Simulation summary

When HfZr2N2 in P2/m is calculated with rSCAN (remark: doubtful: it includes the strain energy of another functional's geometry), the E_mix (ref. Hf3N2 and Zr3N2, both R-3m) is -1.916 meV per atom. When a (11-20)-oriented O3SbTi surface in R3m (5.6 Å thick film) is calculated with GGA-PBEsol, the net spin moment is 0.2 Bohr magnetons per atom. When a neutral In antisite on the Ga site in GaInO3 in R-3 (40-atom simulation cell, with respect to the elemental phases) is calculated with PET-OMat-S+D3(BJ) (machine-learned potential), the defect formation enthalpy ΔHf is 0.9 eV. We ran GGA-PBE on a neutral Sb-on-As antisite in In2AsSb in P3m1 (36-atom cell) and found that its mean radial displacement of the defect's first coordination shell (positive outward) is 0.132 Å and its largest host-atom relaxation distance is 0.143 Å. We ran HSE06+D3(BJ) on Sc3InAlN5 in Cm and found that its calculated widest gap in the density of states around EF is 2.011 eV and its calculated energy separation between the highest filled and lowest empty states is 2.011 eV. When a (110)-oriented AuGaLi2 surface in F-43m (4.4 Å thick film) is calculated with AM05 (remark: doubtful: it includes the strain energy of another functional's geometry), the surface energy σ is 0.9 J/m2. We ran GGA-PBEsol on a neutral vacant In site (site 2 of 2) in Al2As5BIn2 in P1 (calculated in a cell of 30 atoms) and found that its mean radial displacement of the defect's first coordination shell (positive outward) is -0.369 Å and its largest host-atom relaxation distance is 0.523 Å. We ran r²SCAN on a (001)-oriented wolframite InO4Ta surface (7.8 Å thick film) and found that its EA is 3.7 eV. When a (11-20)-oriented 2H-Si0.5Ge0.5 surface (11.9 Å slab, dangling bonds saturated with H) is calculated with HSE06@PBE, the EA is 3.0 eV. When B20 GeRu in P213 is calculated with HSE (remark: doubtful: the step to a band edge, which was taken from another method's bands, may not hold here), the calculated energy band gap is 0.6 eV. Experiment gives it a band gap of 0.15 eV (B20 cubic, ceramic, electrical resistivity). We ran AM05 on ilmenite-type LiO3Ta and found that its calculated minimum direct band gap is 4.501 eV. In experiments on LiO3Ta (R3c), the smallest direct gap is 4.9 eV (298 K). When PdPtSTe in Pmm2 is calculated with PET-MAD-S 1.6 (machine-learned potential), the heat of formation is -0.3 eV atom⁻¹. We ran GGA-PBE on a (110)-oriented In surface in I4/mmm (17.1 Å thick film) and found that its work function is 3.8 eV. In experiments on In (tetragonal, In type, I4/mmm), the work function is 4.08 eV. When the (001) surface of BaAg2TiSe4 in I222 (4.2 Å film) is calculated with GGA-PBEsol, the calculated energy band gap is 1.6 eV. We ran PET-OMAD-S (machine-learned potential) on Al2InN4Sc in Pm and found that its Hill shear modulus is 71.68 GPa, its Young's modulus E in the Hill approximation is 187.2 GPa and its maximum phonon frequency at Γ (simulation cell) is 710.0 1/cm. We ran r²SCAN on a (10-10)-oriented hexagonal NiSe surface (15.8 Å thick film) and found that its density of states within about 0.2 eV of the Fermi energy is 0.632 states/eV per atom. When a Ga dopant on a Si site (next to 6 Co, 1 Ir and 6 Si) in Co3IrSi4 in R3 (1-in-16 replacement) is calculated with MACE-MPA-0 (machine-learned potential), the ΔE_sub is 0.5 eV. We ran DFT-LDA on a (100)-oriented ordered Hg0.5Zn0.5F2 surface in Cmmm (7.0 Å thick film) and found that its avg. NN distance rNN is 2.059 Å, its slab thickness between the outermost nuclei is 6.293 Å and its minimum nearest-neighbour distance is 1.933 Å. When Ge substituting for Si in Si2N2O in Cmc21 (1 in 12) is calculated with GGA-PBE, the unit cell dimension a is 9.006 Å, the lattice constant b is 5.570 Å, the cell parameter along the c axis is 4.918 Å, the mean distance between the dopant and its 4 nearest neighbours is 1.816 Å and the volumetric strain based on volume per atom is 1.307 %. We ran r²SCAN on a Hf dopant on a Ti site in rocksalt CTi in Fm-3m (1-in-16 replacement) and found that its ΔE_sub is 0.2 eV. When a N dopant on a C site (site 2 of 6) in CSi in Pm (1-in-12 replacement) is calculated with GGA-PBE, the density of states within about 0.4 eV of the Fermi energy is 0.037 states/eV per atom. We ran PET-OMat-S (machine-learned potential) on the (100) surface of ZrNiSi2 in Pmn21 (5.8 Å film) and found that its surface energy σ is 1.4 J/m2. When a freestanding sheet of ordered In0.5Ga0.5Se in P3m1 (1L) is calculated with HSE06+D3(BJ), the calculated energy band gap is 2.5 eV. When HfNbO8TaTi in P-1 is calculated with GGA-PBE, the heat of formation is -2.9 eV atom⁻¹.